{"compound": "hexagonal CrMo2VN4", "space_group": "P-6m2, hexagonal", "method": "PBEsol", "V/N [A^3/atom]": 8.9}
{"compound": "orthorhombic ordered SnS0.75Se0.25", "space_group": "Cmmm, orthorhombic", "system": "biaxial ε∥ = +2.25%, (001) plane", "method": "LDA", "V/N [A^3/atom]": 24.4}
{"compound": "wurtzite cadmium monoxide", "experiment": "CdO (Fm-3m): volume = 12.95 Å³/atom (diffraction)", "method": "SCAN", "V/N [A^3/atom]": 16.3}
{"compound": "rhombohedral Li2Na2OTe", "space_group": "R3m, rhombohedral", "method": "PBEsol", "V/N [A^3/atom]": 19.0}
{"compound": "orthorhombic Mo2W2ZrHf", "space_group": "Imm2, orthorhombic", "method": "SevenNet-0 (machine-learned potential)", "V/N [A^3/atom]": 18.5}
{"compound": "rhombohedral ordered Ge0.4Si0.6C", "space_group": "R3m, rhombohedral", "method": "MACE-MPA-0 (machine-learned potential)", "V/N [A^3/atom]": 11.7}
{"compound": "orthorhombic Pb4PtRh", "space_group": "Cmme, orthorhombic", "system": "-1% uniaxial strain parallel to [100]", "method": "MACE-MPA-0 (machine-learned potential)", "V/N [A^3/atom]": 23.6}
{"compound": "GaScBN3", "space_group": "P3m1", "method": "MACE-MPA-0 (machine-learned potential)", "V/N [A^3/atom]": 10.5}
{"compound": "monoclinic ordered Ge0.4Si0.6", "space_group": "C2/m, monoclinic", "system": "biaxial ε∥ = -1%, (001) plane", "method": "r2SCAN", "V/N [A^3/atom]": 20.8}
{"compound": "β-PdBi2", "experiment": "volume = 24.46 Å³/atom (diffraction)", "method": "optB88-vdW", "V/N [A^3/atom]": 25.9}
{"compound": "trigonal ordered Hg0.5Zn0.5Te", "space_group": "P3m1, trigonal", "method": "LDA", "V/N [A^3/atom]": 30.8}
{"compound": "rhombohedral ordered In0.75Al0.25N", "space_group": "R3m, rhombohedral", "system": "biaxial ε∥ = -0.8%, (0001) plane", "method": "CHGNet 0.3.0+D3(BJ) (machine-learned potential)", "V/N [A^3/atom]": 14.2}